First-principles data

[r²SCAN-L] tetragonal Na3PS4 (P-421c): lattice constant a = 6.896 Å, lattice parameter c = 7.068 Å; vs experiment: a = 6.959, c = 7.083 Å (300 K, diffraction)
[r²SCAN] TlAgTe2 (I-4m2): lattice constant a = 3.566 Å, lattice parameter c = 18.831 Å; vs experiment: a = 3.92, c = 15.22 Å (298 K)